Calculated properties

compound	space group	functional	result	measured
orthorhombic BaBiF₆	No. 21	r2SCAN+rVV10	atomic volume 15.7 Å3/atom	-
cubic Cs₂NaCoI₆	No. 225	r²SCAN	atomic volume 39.4 Å3/atom	-
open-framework Si (Si24)	Cmcm	r²SCAN	E_f 0.11 eV/atom	-
monoclinic Na₄CrO₂F₃	No. 11	r2SCAN+rVV10	E_f -2.65 eV/atom	-
MgBeTe2	Pna21	HSE	theoretical band-gap energy 3.26 eV	-
cubic CuBC₄N₄	No. 215	GGA-PBE	E_f 0.22 eV/atom	-
orthorhombic YFe₄Ge₂	No. 58	GGA-PBE	maximum on-site magnetic moment 2.01 μB; saturation magnetic polarisation Js 0.00 T; modulus of the electron spin polarization P(EF) 0.0 %; energy of the lowest non-ferromagnetic order relative to the ferromagnetic state -18 meV per magnetic atom	ordered moment 0.63 μB (polycrystal, for Fe, 1.5 K, neutron powder diffraction)
tetragonal RbCdSb	No. 129	HSEsol	atomic volume 33.1 Å3/atom	-
triclinic LiMo₂O₄	No. 2	r2SCAN+U	net spin moment 0.00 μ_B/atom	-
trigonal Mg₂MnPBr₃	No. 156	r2SCAN+rVV10	atomic volume 23.4 Å3/atom	-
monoclinic Sr(OH)Cl·H₂O	No. 8	r²SCAN	ρ_calc 2.56 g cm⁻³; formation energy with respect to competing phases 23 meV atom⁻¹; atomisation energy per atom 4.03 eV/atom	-
hexagonal Be₂SiC₂	No. 186	GGA-PBE	theoretical minimum direct energy gap 3.76 eV	-